Simulation summary

## Cu6RuPdN2 (P4/mmm)
DFT (PBE) results
calculated band gap: 0.00 eV

## PdAs2 (C2/c)
DFT-LDA results
calculated band gap: 0.34 eV

## InGaN2 (Pmc2_1), -1.5% uniaxial deformation along [010]
LAK results
calculated band gap: 1.28 eV
observed: In0.5Ga0.5N (alloy, wurtzite, P63mc): band gap 1.75 eV (film, 295 K, optical absorption)

## HfZr3O8 (P-4m2), +1.6% uniaxial strain along [110]
GLLB-SC results
calculated band gap: 7.10 eV

## Ba2TiSnO6 (P4/mmm), under biaxial strain of -0.75% in the (001) plane
DFT-LDA results
calculated band gap: 2.47 eV

## W3Mo (P2/m), +1.5% uniaxial strain along [100]
DFT (PBE) results
calculated band gap: 0.00 eV

## SiGe5N8 (Pm), under biaxial strain of +3% in the (001) plane, other dimensions fixed
LAK results
calculated band gap: 2.66 eV

## Sb2STe2, isolated sheet, biaxially strained in plane by -0.75%
HSE06 hybrid DFT results
calculated band gap: 1.18 eV

## FeAsS (P2_1/c), sheared by +6.75% between the [100] and [010] axes
DFT (PBEsol) results
calculated band gap: 0.73 eV
observed: unstrained FeAsS (P21/c): band gap 0.78 eV

## LiAgIn2S4 (I-4)
PBE0@PBE results
calculated band gap: 3.04 eV

## wurtzite GaP (P63mc), +1.5% uniaxial strain along [1-100], other dimensions held
HSE06@PBE results
calculated band gap: 1.98 eV
observed: GaP (P63mc): band gap 2.19 eV (nanostructure, film, 10 K, photoluminescence excitation)

## Cs2PbSe3 (Cmcm)
DFT (PBEsol) results
calculated band gap: 0.00 eV